We ran vdW-DF-cx on K2EuGeSe5 (space group P2_1/c, no. 14) and found that its volume is 28.2 Å³/atom. In experiments on it, the volume is 29.22 Å³/atom (167 K, diffraction).

When half-Heusler TiPtSn is calculated with PET-OMat (a learned potential that was trained on PBE), at its own relaxed structure and not DFT's, the volume is 20.2 Å³/atom. When it is measured, the volume is 19.48 Å³/atom (diffraction).

When half-Heusler LiCdP (space group F-43m) is calculated with DFT (r2SCAN), the volume is 18.8 Å³/atom.

We ran hybrid DFT (HSE06) on NiPS3 (space group C2/m, no. 12) and found that its volume is 21.4 Å³/atom.

When defect chalcopyrite CdGa2S4 (space group I-4, no. 82) is calculated with HSE06+D3, the volume is 21.8 Å³/atom. Measurements on CdGa2S4 (I-4) find a volume of 22.37 Å³/atom (diffraction).

When Rb2TeI6 (space group Fm-3m, no. 225) is calculated with optB88-vdW, the volume is 43.7 Å³/atom.

When orthorhombic perovskite NaMnF3 is calculated with PBE0, the volume is 12.8 Å³/atom. When it is measured, the volume is 12.76 Å³/atom (diffraction).

We ran DFT (PBE) on B2 HoRh and found that its volume is 19.8 Å³/atom. In the lab, HoRh (Pm-3m) shows a volume of 19.26 Å³/atom (diffraction).